Simulation summary

r2SCAN predicts that CaAl2SiO6 (P-1) has an average volume per atom of 10.6 Å3/atom. r2SCAN gives Cu2ZrIn (Fm-3m) an average volume per atom of 16.3 Å3/atom. In the lab, it shows a volume of 16.15 Å³/atom (diffraction). r2SCAN gives Ba3TaAs3Te (P6322) (no spin) an average volume per atom of 33.5 Å3/atom. r2SCAN+rVV10 gives Al2RaPo4 (Cccm) an average volume per atom of 39.2 Å3/atom. r2SCAN gives RuO5P (C2/c) an average volume per atom of 12.1 Å3/atom. r2SCAN+U gives Cr2O3F (Pmc21) an average volume per atom of 10.7 Å3/atom. r2SCAN predicts that MnLi2O2 (P42/nmc) has an average volume per atom of 10.0 Å3/atom. In experiments on MnLi2O2 (P-3m1), the volume is 9.38 Å³/atom (diffraction). r2SCAN+rVV10 predicts that HfFeRu4Ge2 (R-3m) has an average volume per atom of 14.0 Å3/atom. r2SCAN+rVV10 predicts that hexagonal neodymium(III) hydroxide (non-spin-polarized) has an average volume per atom of 9.4 Å3/atom. r2SCAN+rVV10 predicts that Sn2ZnBaSe6 (P1) has an average volume per atom of 28.7 Å3/atom. r2SCAN+rVV10 predicts that Be2La4Sb5As3 (Pmm2) has an average volume per atom of 25.3 Å3/atom. r2SCAN predicts that osmium tetraphosphide (P41212) (non-spin-polarized) has an average volume per atom of 15.5 Å3/atom. r2SCAN predicts that Pt5HfP (P4/mmm) has an average volume per atom of 15.8 Å3/atom. r2SCAN predicts that Ir6TaHf (P4/mmm) has an average volume per atom of 15.1 Å3/atom. PBE gives Sn4SrCs2 (R3m) an average volume per atom of 41.6 Å3/atom. r2SCAN+U gives CuMn2F6 (P-1) an average volume per atom of 11.7 Å3/atom.